Benchmark for PbCO3 (Pnma)

Density
- calculated, PBE: 5.738 g/cm³
- measured: 6.55 g/cm³ (cerussite, from specific gravity)

Band gap
- calculated, PBEsol: 3.04 eV
- calculated, PBE: 3.15 eV
- calculated, SCAN: 3.40 eV
- calculated, LDA: 2.94 eV
- calculated, PBE0@PBE: 5.07 eV
- measured: 4.4 eV

Volume
- calculated, PET-OMAD-S (machine-learned potential): 14.69 Å³/atom
- calculated, PBE: 15.47 Å³/atom
- measured: 13.50 Å³/atom (diffraction)